Calculated properties

## AcAsS (P4mm)
DFT (r2SCAN) results
mean atomic volume: 26.7 A^3/atom

## AlPaBr6Cl2 (P1)
DFT (r2SCAN) results
mean atomic volume: 35.6 A^3/atom

## GdPaO4 (gadolinium protactinium oxide) (I4_1/amd)
hybrid DFT (HSE06) results
mean atomic volume: 13.0 A^3/atom

## Ca4GeSiO8 (P2_1/m)
r²SCAN+rVV10 results
mean atomic volume: 13.9 A^3/atom

## NbVPt4 intermetallic (Pmmm)
r²SCAN+rVV10 results
mean atomic volume: 15.1 A^3/atom

## Ag3Cr4S8 (R3m)
DFT (r2SCAN) results
mean atomic volume: 18.9 A^3/atom

## MgAlSiN3 (Cc)
DFT (r2SCAN) results
mean atomic volume: 10.5 A^3/atom

## Tl4PbU3O12 (Im-3m)
DFT (r2SCAN) results
mean atomic volume: 16.9 A^3/atom

## ordered Sn0.7Ge0.3O2 (Cmmm)
DFT (r2SCAN) results
mean atomic volume: 11.2 A^3/atom

## InZr3S6 (indium zirconium sulfide) (P-31m)
DFT (r2SCAN) results
mean atomic volume: 27.0 A^3/atom

## Ba4Ni3O10 (barium nickel oxide) (Cmce)
DFT (r2SCAN) results
mean atomic volume: 13.7 A^3/atom

## MnAlSi2 (manganese aluminum silicide) (P4/nmm), no spin
DFT (r2SCAN) results
mean atomic volume: 13.5 A^3/atom

## Ce2ZnZr5N10 (cerium zinc zirconium nitride) (Cm)
DFT (r2SCAN) results
mean atomic volume: 12.9 A^3/atom

## Ca13Al14 (C2/m)
DFT (r2SCAN) results
mean atomic volume: 25.8 A^3/atom

## GdAsO4 (I41/amd)
DFT (r2SCAN) results
mean atomic volume: 13.6 A^3/atom

## Al24SnGe4TcO48 (Cm)
DFT (r2SCAN) results
mean atomic volume: 10.1 A^3/atom

## Bi12MoSb11Te36 (P1)
r²SCAN+rVV10 results
mean atomic volume: 33.7 A^3/atom

## LiMgAl2SbTe3 (Cm)
r²SCAN+rVV10 results
mean atomic volume: 30.5 A^3/atom

## BaCuAu intermetallic (P6_3/mmc)
r²SCAN+rVV10 results
mean atomic volume: 25.9 A^3/atom

## Li2CuI3 (Cmc21)
hybrid DFT (HSE06) results
mean atomic volume: 31.2 A^3/atom

## CuPd(HCO3)(NO3)3 (P-1)
r²SCAN+U+rVV10 results
mean atomic volume: 11.5 A^3/atom

## TlBi8In2RhTa4O28 (P1)
hybrid DFT (HSE06) results
mean atomic volume: 14.4 A^3/atom

## Cs3Sc8Zr4O8N8 (P321)
DFT (r2SCAN) results
mean atomic volume: 14.2 A^3/atom

## Li2As7Te12 (Cm)
DFT (r2SCAN) results
mean atomic volume: 28.4 A^3/atom

## NaIrS2 (sodium iridium sulfide) (R-3m)
r²SCAN+rVV10 results
mean atomic volume: 17.5 A^3/atom

## CsTh3N4 (cesium thorium nitride) (R-3m)
r²SCAN+rVV10 results
mean atomic volume: 19.6 A^3/atom

## CaAs2O6 (P-31m)
DFT (r2SCAN) results
mean atomic volume: 11.5 A^3/atom

## Rb3LuF6 (rubidium lutetium fluoride) (Ia-3)
r²SCAN+rVV10 results
mean atomic volume: 21.6 A^3/atom

## Pb8Tc2O11 (lead technetium oxide) (P4/nnc)
DFT (r2SCAN) results
mean atomic volume: 20.5 A^3/atom

## BaLaCuO2(BO3) (P4bm)
DFT (r2SCAN) results
mean atomic volume: 13.0 A^3/atom
measured: volume 12.96 Å³/atom (diffraction)

## KBa5Po(BO3)3 (I4/mcm)
hybrid DFT (HSE06) results
mean atomic volume: 18.9 A^3/atom

## Sc11Te12Se6 (C2/m)
r²SCAN+rVV10 results
mean atomic volume: 28.1 A^3/atom